1. tetragonal Al₄Au₃Ba₂As in P-4m2, No. 115: optB88-vdW D(E) averaged from about 0.4 eV below to about 0.4 eV above E_F 0.507 states/eV per atom
2. tetragonal Cu₄Mg₂CaSr in P4/mmm, No. 123, (1,1) superlattice: SCAN+rVV10 D(E) averaged from about 0.4 eV below to about 0.4 eV above E_F 0.418 states/eV per atom
3. tetragonal Sn₂Ta₂La in I4/mmm, No. 139: BEEF-vdW D(E) averaged from about 0.4 eV below to about 0.4 eV above E_F 0.455 states/eV per atom
4. triclinic PdNiCo₂Si₄ in P1, No. 1, (2,2) superlattice: LAK D(E) averaged from about 0.4 eV below to about 0.4 eV above E_F 0.347 states/eV per atom
5. cubic PbSnTi₆ in F4₁32, No. 210, (2,2) superlattice: HSE03 D(E) averaged from about 0.4 eV below to about 0.4 eV above E_F 1.047 states/eV per atom
6. tetragonal Ni₄Fe in I4/m, No. 87: TASK D(E) averaged from about 0.4 eV below to about 0.4 eV above E_F 0.924 states/eV per atom, spin polarization near the Fermi level -72.57 %, maximum spin magnetic moment on a single atom 3.200 μ_B
7. orthorhombic Au₂SrBaP₂ in Pmm2, No. 25, (2,2) superlattice: r2SCAN D(E) averaged from about 0.4 eV below to about 0.4 eV above E_F 0.196 states/eV per atom
8. AgAu in Pm-3m, 1 + 1 superlattice: LDA D(E) averaged from about 0.4 eV below to about 0.4 eV above E_F 0.272 states/eV per atom
9. monoclinic SnTiS₄ in C2/m, No. 12: SCAN+rVV10 D(E) averaged from about 0.4 eV below to about 0.4 eV above E_F 0.129 states/eV per atom
10. Ta2AsP in Imm2, 1 + 1 superlattice: PBEsol D(E) averaged from about 0.4 eV below to about 0.4 eV above E_F 0.197 states/eV per atom
11. CeGdNiZn3 in Pmm2, 1 + 1 superlattice: v2-sregTM D(E) averaged from about 0.4 eV below to about 0.4 eV above E_F 1.331 states/eV per atom, spin polarization near the Fermi level 21.49 %, maximum spin magnetic moment on a single atom 6.868 μ_B
12. TiSe in P-6m2: MS2 D(E) averaged from about 0.4 eV below to about 0.4 eV above E_F 0.304 states/eV per atom
13. monoclinic CoHf₂Sb in P2₁/m, No. 11: LDA D(E) averaged from about 0.4 eV below to about 0.4 eV above E_F 0.722 states/eV per atom
14. tetragonal AlMnV₂ in P4₂/mmc, No. 131: v2-sregTM D(E) averaged from about 0.4 eV below to about 0.4 eV above E_F 0.806 states/eV per atom
15. orthorhombic VTiB₂ in Pmc2₁, No. 26, (1,1) superlattice: MS1 D(E) averaged from about 0.4 eV below to about 0.4 eV above E_F 0.414 states/eV per atom
16. hexagonal ZrHfCS in P-6m2, No. 187: r2SCAN D(E) averaged from about 0.4 eV below to about 0.4 eV above E_F 0.217 states/eV per atom
17. orthorhombic AgKCsF₅ in Pmmm, No. 47, (3,3) superlattice: r2SCAN D(E) averaged from about 0.4 eV below to about 0.4 eV above E_F 0.443 states/eV per atom
18. SmSc2Pd3 in P4/mmm: PBEsol D(E) averaged from about 0.4 eV below to about 0.4 eV above E_F 1.886 states/eV per atom, spin polarization near the Fermi level 68.09 %, maximum spin magnetic moment on a single atom 5.493 μ_B
19. tetragonal PbAlAg₂La in I4mm, No. 107, (3,3) superlattice: r2SCAN D(E) averaged from about 0.4 eV below to about 0.4 eV above E_F 0.438 states/eV per atom
20. Ir3NiAu in P2/m, 1 + 1 superlattice: MS0 D(E) averaged from about 0.4 eV below to about 0.4 eV above E_F 0.883 states/eV per atom, spin polarization near the Fermi level -4.70 %, maximum spin magnetic moment on a single atom 1.128 μ_B
21. Ge2BiAsSe2 in Cm, 1 + 1 superlattice: LDA D(E) averaged from about 0.4 eV below to about 0.4 eV above E_F 0.150 states/eV per atom
22. TiNiPt2Al2 in Amm2: SOGGA D(E) averaged from about 0.4 eV below to about 0.4 eV above E_F 0.686 states/eV per atom
23. B19 AuTi: r2SCAN D(E) averaged from about 0.4 eV below to about 0.4 eV above E_F 0.744 states/eV per atom, spin polarization near the Fermi level 19.50 %, maximum spin magnetic moment on a single atom 0.999 μ_B [expt.: ordered moment = 0.15 μB (for Ti, at 2 K, by neutron diffraction, on a polycrystal)]
24. tetragonal RuNiNb₂ in P4/mmm, No. 123, (1,1) superlattice: r2SCAN D(E) averaged from about 0.4 eV below to about 0.4 eV above E_F 0.884 states/eV per atom